1. SrGaN [P4/nmm], -3% uniaxial strain along [100]: PBEsol volume per atom 17.9 A^3/atom
2. intermetallic MgIrGa [I4mm], -1% (001) biaxial strain: PBEsol density of states within about 0.2 eV of the Fermi energy 0.364 states/eV per atom, ⟨v$_F$⟩ 3.346 10⁵ m/s, strain energy per atom 1.957 meV/atom, mean in-plane normal stress in the tension-positive convention -2.190 GPa
3. Hf2GaN [P63/mmc]: MS1 formation enthalpy -1.15 eV per atom
4. lead tin telluride Pb$_5$SnTe$_6$ [C2/m]: PET-MAD-S 1.6 (machine-learned potential) volume per atom 34.7 A^3/atom
5. intermetallic AgSn$_2$ [Pnnm]: r²SCAN density 7.467 g/cm3, mean nearest-neighbour (NN) spacing 2.748 angstrom, a 4.698 angstrom, b-axis length 7.386 angstrom, lattice parameter c 4.426 angstrom, average of the 6 shortest interatomic distances from the Ag site 2.811 angstrom
6. intermetallic Ta$_2$Co [I4/mcm], +1% (110) biaxial strain: vdW-DF-cx (remark: doubtful: the average over energy may be far from the value at the Fermi level itself, and can even change the other way) density of states within about 0.2 eV of the Fermi energy 0.872 states/eV per atom
7. ordered Sn$_{0.25}$Si$_{0.25}$Ge$_{0.5}$ [P$\bar{4}$m2]: SOGGA11 density of states within about 0.4 eV of the Fermi energy 0.111 states/eV per atom, maximum phonon frequency at Γ (simulation cell) 361.9 1/cm, excess enthalpy over a mechanical mixture of F$\bar{4}$3m SiGe and F$\bar{4}$3m SnGe 44.50 meV/atom
8. zircon-type YVO$_4$: PBEsol volume per atom 13.1 A^3/atom; vs measured: volume 13.28 Å³/atom (diffraction)
9. InAl$_2$P$_2$Sb [Cm]: LDA calculated lowest direct band-gap energy E$_{dir}$ 1.006 eV
10. ordered Hg$_{0.5}$Zn$_{0.5}$SnSb$_2$ [I$\bar{4}$], shear strain of +1.5% between the [110] and [001] directions: r²SCAN lowest ω$_{opt}$(Γ) (< 0 if imaginary) 33.24 1/cm
11. Ca$_2$Zn$_3$Se$_4$Te [R3m]: PBEsol volume per atom 27.6 A^3/atom
12. H [Pa-3]: PET-OMAD-S+D3(BJ) (machine-learned potential) (remark: without LO-TO splitting) highest Γ-point phonon frequency 4179 1/cm; vs measured: H2 (P63/mmc): highest zone-centre phonon 4150 cm⁻¹ (coherent Raman spectroscopy of the Q1(0) vibron)
13. NbReMo2Se8 [Pmm2], +3% biaxial strain in the (010) plane: r2SCAN+rVV10 a 3.471 angstrom, b-axis length 12.60 angstrom, lattice parameter c 5.963 angstrom, density 7.022 g/cm3, mean nearest-neighbour (NN) spacing 2.547 angstrom, distance from niobium to the closest atom in its first coordination shell 2.589 angstrom
14. ordered In$_{0.25}$Ga$_{0.5}$Al$_{0.25}$Sb [Cm]: r²SCAN (remark: doubtful) total (electronic + ionic) dielectric constant 15.5
15. ErPtBi [F-43m], -2% biaxial strain in the (001) plane: HSE06 calculated band gap 0.00 eV
16. TiSi$_2$O$_6$ [C2]: r²SCAN G$_{VRH}$ 24.60 GPa, Young's modulus (Voigt–Reuss–Hill average) 54.00 GPa, maximum phonon frequency at Γ (simulation cell) 1114 1/cm, excess enthalpy over a mechanical mixture of P3221 SiO$_2$ and P3221 TiO$_2$ 7.821 meV/atom, longitudinal sound speed in the polycrystalline material 4.628 km s⁻¹, v$_t$ (polycrystal) 3.091 km s⁻¹
17. Mo$_3$AsP$_2$ [P$\bar{6}$m2]: r²SCAN formation enthalpy -0.56 eV per atom
18. intermetallic Ag$_8$In$_3$Sn [Imm2]: PBEsol longitudinal sound speed in the polycrystalline material 3.643 km s⁻¹, v$_t$ (polycrystal) 1.714 km s⁻¹, Debye temperature derived from elastic moduli 217.1 K
19. intermetallic BaPd$_2$Ag$_4$ [I4/mmm]: WC density of states within about 0.2 eV of the Fermi energy 0.341 states/eV per atom
20. α-GeTe [R3m]: WC volume per atom 26.2 A^3/atom; vs measured: GeTe (Fm-3m): volume 27.16 Å³/atom (diffraction)
21. Sn$_2$Si$_3$C$_3$ [Pm]: HSE06 formation enthalpy 0.42 eV per atom
22. KInC$_2$O$_6$ [R$\bar{3}$]: SevenNet-0 (machine-learned potential) G$_{VRH}$ 19.21 GPa, Young's modulus (Voigt–Reuss–Hill average) 49.85 GPa, C$_{11}$ 99.70 GPa, C$_{12}$ 32.17 GPa, C$_{13}$ 27.60 GPa, C$_{33}$ 38.49 GPa
23. intermetallic TaRh$_2$Zn [Fm$\bar{3}$m]: HSEsol+SOC volume per atom 14.2 A^3/atom
24. B3As2Sb [Imm2], +1.5% uniaxial strain along [010]: DD-r2SCANH calculated lowest direct band-gap energy E$_{dir}$ 1.931 eV
25. SrGeS$_2$ [R$\bar{3}$m]: LDA m$_h$* (harmonic average over directions) 0.405 mₑ
26. Ga$_3$B$_2$Sb$_5$ [Imm2]: HSE06 calculated lowest direct band-gap energy E$_{dir}$ 0.762 eV
27. strontium silver silicide SrAgSi$_3$ [I4mm]: r2SCAN-L volume per atom 19.9 A^3/atom
28. intermetallic Sc$_3$Bi$_2$ [R$\bar{3}$m]: r²SCAN lowest ω$_{opt}$(Γ) (< 0 if imaginary) 39.00 1/cm
29. LaY3Te4F4 [P2/m]: PBEsol volume per atom 24.5 A^3/atom
30. ordered HgS$_{0.5}$Se$_{0.25}$Te$_{0.25}$ [I$\bar{4}$2m]: PBEsol formation enthalpy -0.17 eV per atom
31. indium bismuth telluride InBiTe$_2$ [R$\bar{3}$m]: HSE12 calculated band gap 0.00 eV
32. BaGeF6 [Fm-3m]: AM05 effective mass of electrons 0.66 mₑ